Calculated properties

RbKNaSb(10-10) slab (P-3m1), thickness t = 14.6 Å
functional: DFT-HSE06
remark: doubtful: the gap is so narrow that the bands may be crossed or inverted
calculated Eg^dir: 0.065 eV

Rb2PdCl3I(110) slab (Amm2), thickness t = 6.2 Å
functional: DFT-PBEsol
calculated Eg^dir: 1.433 eV

MoTe2 (P-6m2)
functional: rVV10
calculated Eg^dir: 0.905 eV
expt.: MoTe2 (P63/mmc): smallest direct gap = 1.06 eV (roughly, as the A exciton's energy, at an unstated temperature, by spectroscopic ellipsometry, on exfoliated multilayer flakes)

KZnSb (P-6m2)
functional: optPBE-vdW
calculated Eg^dir: 0.450 eV